DFT results

Crystal & Space group & System & Functional & Remark & Result & experiment \\
\hline
TaRuCoIn & P4mm & - & PET-OMat-S (machine-learned potential) & - & G_H 69.87 GPa; Young's modulus (Voigt–Reuss–Hill average) 183.9 GPa; second-order elastic constant C11 274.4 GPa; second-order elastic constant C12 142.6 GPa; second-order elastic constant C13 129.2 GPa; second-order elastic constant C33 187.9 GPa & - \\
alpha-Sn & - & - & GFN1-xTB (tight binding) & - & G_H 17.48 GPa; Young's modulus (Voigt–Reuss–Hill average) 47.70 GPa; second-order elastic constant C11 74.54 GPa; second-order elastic constant C12 50.71 GPa; second-order elastic constant C44 22.60 GPa; ν (Hill average) 0.364 & C11 69 GPa (inelastic neutron scattering), C12 33 GPa (inelastic neutron scattering data), C44 36.2 GPa (gray tin, 300 K); Sn (I41/amd): shear modulus 19 GPa (single crystal), Young's modulus 49.9 GPa (cast), Poisson's ratio 0.36 \\
LiOsCa2O6 & Fm-3m & - & MACE-MPA-0 (machine-learned potential) & - & G_H 37.72 GPa; Young's modulus (Voigt–Reuss–Hill average) 100.2 GPa; second-order elastic constant C11 137.5 GPa; second-order elastic constant C12 76.89 GPa; second-order elastic constant C44 43.68 GPa & - \\
Hf2ZrSSe5 & P3m1, #156 & - & PBE+D3(BJ) & - & G_H 27.22 GPa; Young's modulus (Voigt–Reuss–Hill average) 65.77 GPa; second-order elastic constant C11 122.9 GPa; second-order elastic constant C12 24.29 GPa; second-order elastic constant C13 9.21 GPa & - \\
Sc3InGaN5 & Cm, #8 & - & PET-OMat-S (machine-learned potential) & - & G_H 108.7 GPa; Young's modulus (Voigt–Reuss–Hill average) 272.2 GPa; ν (Hill average) 0.252; polycrystalline longitudinal elastic wave velocity v_l 7.646 km s⁻¹; shear sound speed (polycrystalline) 4.401 km s⁻¹; Debye temperature (elastic) 644.1 K & - \\
InAl2Sb3 & P3m1, #156 & - & BLYP+D3 & - & G_H 27.30 GPa; Young's modulus (Voigt–Reuss–Hill average) 68.39 GPa; second-order elastic constant C11 88.05 GPa; second-order elastic constant C12 28.09 GPa; second-order elastic constant C13 21.99 GPa & - \\
TaAs & I41md, #109 & - & PET-OMAD-S (machine-learned potential) & - & G_H 91.54 GPa; Young's modulus (Voigt–Reuss–Hill average) 234.6 GPa; second-order elastic constant C11 288.5 GPa; second-order elastic constant C12 156.4 GPa; second-order elastic constant C13 126.9 GPa; second-order elastic constant C33 231.9 GPa & - \\
YCoO3 & R3c, #161 & - & SevenNet-0 (machine-learned potential) & - & G_H 16.89 GPa; Young's modulus (Voigt–Reuss–Hill average) 44.13 GPa; second-order elastic constant C11 106.2 GPa; second-order elastic constant C12 73.79 GPa; second-order elastic constant C13 14.67 GPa; second-order elastic constant C33 28.37 GPa & - \\
Pb2SnMg2S5 & R3m, #160 & - & PET-MAD-S 1.6 (machine-learned potential) & - & G_H 34.12 GPa; Young's modulus (Voigt–Reuss–Hill average) 86.47 GPa; second-order elastic constant C11 97.70 GPa; second-order elastic constant C12 37.71 GPa; second-order elastic constant C13 44.64 GPa; second-order elastic constant C33 109.5 GPa & - \\
BaAu4P2 & R-3m & - & MACE-MPA-0 (machine-learned potential) & - & G_H 11.09 GPa; Young's modulus (Voigt–Reuss–Hill average) 31.61 GPa; second-order elastic constant C11 89.47 GPa; second-order elastic constant C12 67.80 GPa; second-order elastic constant C13 55.06 GPa; second-order elastic constant C33 97.69 GPa & - \\
Sn2NbTiO6 & I4mm, #107 & - & SevenNet-0 (machine-learned potential) & doubtful: it relaxed to a cell whose proportions differ from the given one's by over 8% & G_H 27.63 GPa; Young's modulus (Voigt–Reuss–Hill average) 69.74 GPa; second-order elastic constant C11 156.6 GPa; second-order elastic constant C12 43.99 GPa; second-order elastic constant C13 40.59 GPa; second-order elastic constant C33 32.67 GPa & - \\
Cu6PbSb & P4/mmm & - & MACE-MPA-0 (machine-learned potential) & - & G_H 23.55 GPa; Young's modulus (Voigt–Reuss–Hill average) 65.17 GPa; second-order elastic constant C11 129.7 GPa; second-order elastic constant C12 75.58 GPa; second-order elastic constant C13 75.52 GPa; second-order elastic constant C33 128.3 GPa & - \\
Mo4S3Se3Te2 & Pm, #6 & - & PET-MAD-S 1.6+D3(BJ) (machine-learned potential) & - & G_H 34.71 GPa; Young's modulus (Voigt–Reuss–Hill average) 82.65 GPa; ν (Hill average) 0.191 & - \\
Mg2Pb & Fm-3m & on the lattice of Mg2Sn & DFT (LDA) & - & G_H 28.58 GPa; Young's modulus (Voigt–Reuss–Hill average) 72.41 GPa; second-order elastic constant C11 83.95 GPa; second-order elastic constant C12 35.73 GPa; second-order elastic constant C44 32.01 GPa; ν (Hill average) 0.267 & unstrained Mg2Pb (Fm-3m): shear modulus 28.4 GPa (Voigt average from measured stiffnesses), Young's modulus 68.2 GPa, C11 71.7 GPa, C12 22.1 GPa, C44 30.9 GPa, Poisson's ratio 0.21 \\
HfSi4C5 & I-4 & - & PET-MAD-S 1.6 (machine-learned potential) & - & G_H 117.5 GPa; Young's modulus (Voigt–Reuss–Hill average) 295.8 GPa; second-order elastic constant C11 335.0 GPa; second-order elastic constant C12 122.8 GPa; second-order elastic constant C13 149.5 GPa; second-order elastic constant C33 320.2 GPa & - \\
ScTaInC & P3m1, #156 & P3m1 order with 17% unlike pairs & PET-MAD-S 1.6 (machine-learned potential) & - & G_H 65.97 GPa; Young's modulus (Voigt–Reuss–Hill average) 164.5 GPa; highest phonon frequency at q = 0 for the cell used in the calculation 602.4 1/cm; energy difference ΔE with respect to the P-6m2 arrangement having 33% dissimilar-atom pairs 12.48 meV atom⁻¹; ν (Hill average) 0.247; polycrystalline longitudinal elastic wave velocity v_l 4.731 km s⁻¹ & - \\